AcZn2PN4 (I-42m) by r2SCAN => unit cell dimension a 5.306 angstrom, cell length c 7.091 angstrom
Np1 Sn3 (P4/mmm), calcium dopant on a neptunium site, 1 in 8 by SOGGA11 (remark: doubtful: it includes the strain energy of another functional's geometry) => ΔE_sub -2.3 eV
plutonium antimonide (Fm-3m) by r2SCAN => total magnetic moment per atom 2.5 μB per atom [experiment: saturation moment per atom 0.34 μB (single crystal, 5 K, SQUID magnetization)]
Ba1 Se1 Sr1 Te1(11-20) (R3m), 11.6 Å film by PBEsol => electron affinity 2.6 eV